Calculated properties

When a substitutional Hf impurity at the Ca site in AuBa<sub>3</sub>Ca in R-3m (site fraction 1/7) is calculated with OFR2, the electronic density of states near the Fermi level (within about 0.4 eV) is 1.454 states/eV per atom.
We ran DFT (r2SCAN) on a neutral Ga vacancy in Au4GaSnSb2 in I4/mmm (32-atom cell) and found that its mean outward displacement of first-shell atoms from the defect site is 0.068 Å and its displacement d<sub>max</sub> of the most displaced host atom is 0.097 Å.
When a neutral Zr self-interstitial in S<sub>10</sub>Ti<sub>4</sub>Zr in P-3m1 (45-atom host supercell, chemical potentials taken from the elemental phases) is calculated with r²SCAN+D3(BJ)-ATM (remark: doubtful: the cell, or its vacuum, may be too small for this result), the energy of formation is -3.19 eV.
When CoNi<sub>5</sub>Ti<sub>6</sub> in C2/m is calculated with DFT-PBEsol, the formation energy from the elements is -0.38 eV atom⁻¹.
We ran hybrid DFT (HSE06) on CoPSe in P2<sub>1</sub>3 and found that its calculated E<sub>g</sub>^dir is 2.027 eV.
When a neutral Sb vacancy in YCd2SbO6 in R3 (40-atom cell) is calculated with DD-r²SCANH, the calculated occupied-unoccupied gap is 2.024 eV, the net spin magnetisation per cell is 5 μB and the maximum local spin moment is 0.859 μB.
We ran PBE0-1/3 on MgO<sub>3</sub>V in Cmcm (remark: doubtful) and found that its calculated largest eigenvalue gap in the neighborhood of the Fermi level is 6.073 eV.
When a neutral Ba vacancy (14-fold site) in Al<sub>5</sub>Ba<sub>4</sub>CaSn in P-6m2 (33-atom host supercell, chemical potentials taken from the elemental phases) is calculated with BEEF-vdW (remark: doubtful: it includes the strain energy of another functional's geometry), the energy of formation is 1.65 eV.
When a neutral H interstitial in Al4As3Sb in I212121 (32-atom cell) is calculated with DFT (r2SCAN), the displacement d<sub>max</sub> of the most displaced host atom is 0.153 Å.
We ran DFT (r2SCAN) on Ga<sub>3</sub>Nb<sub>4</sub>V (100) in I4/mcm (10.1 Å thick film) and found that its mean NN distance is 2.623 Å, its z<sub>max</sub> − z<sub>min</sub> of the slab's atomic positions is 9.135 Å and its minimum distance between any two atoms is 2.499 Å.
We ran DFT (r2SCAN) on AgMgSr<sub>6</sub> (100) in I4/mmm (8.6 Å thick film) and found that its surface energy is 0.41 J m⁻².
We ran PBEsol+DMFT on CTi in P6<sub>3</sub>/mmc and found that its highest long-lived on-site d-electron moment in the paramagnetic (PM) phase is 0.000 μB, its instantaneous d-shell moment (maximum over sites) is 1.466 μB and its mass enhancement m*/m is 1.057.
When a substitutional Ge impurity at the In site in BaHInSn in P3m1 (site fraction 1/9) is calculated with WC (remark: doubtful: it includes the strain energy of another functional's geometry), the substitutional energy is 0.48 eV.
We ran DFT (r2SCAN) on the (110) surface of YbGa in Pm-3m (12.4 Å film) and found that its work function is 3.36 eV.
Experimentally, undoped CaMoO4 (I41/a) has a band gap of 4.76 eV (single crystal, optical absorption edge). When a substitutional Cu impurity at the Ca site in scheelite-type CaMoO<sub>4</sub> in I4<sub>1</sub>/a (site fraction 1/4) is calculated with DFT-PBEsol, the calculated largest eigenvalue gap in the neighborhood of the Fermi level is 1.958 eV and the calculated occupied-unoccupied gap is 0.395 eV.
We ran DFT (LDA) on AgBr<sub>4</sub>H<sub>2</sub>Rb (010) in I222 (8.1 Å thick film) and found that its IP is 6.31 eV.
When a neutral Na vacancy in F<sub>6</sub>IrNa<sub>2</sub> in P-31m (27-atom host supercell, chemical potentials taken from the elemental phases) is calculated with DFT (r2SCAN) (remark: doubtful), the energy of formation is 4.21 eV.
We ran hybrid DFT (HSE06) on HfN<sub>8</sub>Nb<sub>2</sub>Ti<sub>5</sub> in I4/mmm and found that its second-order elastic constant C<sub>33</sub> is 684.2 GPa, its second-order elastic constant C<sub>44</sub> is 166.3 GPa and its Hill-averaged Poisson ratio is 0.234.
We ran r²SCAN+D3(BJ)-ATM on a substitutional Br impurity at the I site in IO<sub>6</sub>RbSr<sub>2</sub> in R-3 (site fraction 1/4) and found that its calculated largest eigenvalue gap in the neighborhood of the Fermi level is 2.229 eV and its calculated occupied-unoccupied gap is 2.229 eV.
When neutral antisite Pd on the Y sublattice (8-fold site) in Ir<sub>2</sub>PdY<sub>3</sub> in Cmmm (24-atom host supercell) is calculated with v2-sregTM, the electronic density of states near the Fermi level (within about 0.4 eV) is 0.471 states/eV per atom.
We ran hybrid DFT (HSE06) on a substitutional Fe impurity at the Ru site (next to 7 Ru and 6 Si) in Ru<sub>5</sub>Si<sub>3</sub> in Pbam (site fraction 1/20) and found that its electronic density of states near the Fermi level (within about 0.4 eV) is 0.370 states/eV per atom, its spin polarization near E<sub>F</sub> is 1.39 %, its net spin magnetisation per cell is 3.272 μB and its maximum local spin moment is 3.264 μB.
When AlCo<sub>3</sub>Nb<sub>2</sub> in P6<sub>3</sub>/mmc is calculated with DFT (r2SCAN), the unit-cell parameter a is 4.879 Å, the lattice parameter c is 7.576 Å, the density is 8.285 g/cc, the mean NN distance is 2.482 Å and the minimum distance between any two atoms is 2.353 Å.
We ran r²SCAN+SOC on a substitutional Sb impurity at the Ge site (site 1 of 3) in Ge<sub>4</sub>HfLa<sub>2</sub>Pt<sub>3</sub> in C222 (site fraction 1/12) (remark: doubtful: it includes the strain energy of another functional's geometry) and found that its substitutional energy is 0.59 eV.
When a substitutional Sn impurity at the Ge site (5-fold site) in Ge<sub>2</sub>Ir<sub>2</sub>Th in Cmme (site fraction 1/12) is calculated with rMS-RPBEl (remark: doubtful: it includes the strain energy of another functional's geometry), the substitutional energy is 0.99 eV.
We ran HISS on a (100) film of PdF4 (about 12 Å thick, with Cl for the outermost F) and found that its calculated E<sub>g</sub>^dir is 1.929 eV.
When GaSiSr (11-20) in P-6m2 (16.6 Å thick film) is calculated with hybrid DFT (HSE06), the electronic density of states near the Fermi level (within about 0.2 eV) is 0.245 states/eV per atom.
We ran mBJ on a substitutional C impurity at the O site (site 3 of 4) in monoclinic LaO<sub>4</sub>Ta (doped with 6.25% carbon) and found that its net spin magnetisation per cell is 2 μB and its maximum local spin moment is 0.770 μB.
When Rh4Ni in I4/m is calculated with optPBE-vdW (remark: doubtful: it includes the strain energy of another functional's geometry), the formation energy from the elements is 0.03 eV atom⁻¹.
We ran SevenNet-0 (machine-learned potential) on Cs<sub>2</sub>Ge<sub>2</sub>Se<sub>4</sub>Sr in C2/m and found that its V/N is 35.0 Å³/atom.
When GeIn<sub>2</sub>Te<sub>6</sub> in C2/c is calculated with vdW-DF2, the electron effective mass is 0.34 m_0.
We ran PET-OMat-S (machine-learned potential) on the (100) surface of Ni8SnAs2 in P-1 (4.1 Å film) and found that its surface energy is 1.31 J m⁻².
We ran rev-vdW-DF2 on a substitutional Br impurity at the S site (site 2 of 4) in Hf<sub>3</sub>S<sub>4</sub>Se<sub>4</sub>Sn in P3m1 (site fraction 1/12) and found that its substitutional energy is 0.31 eV.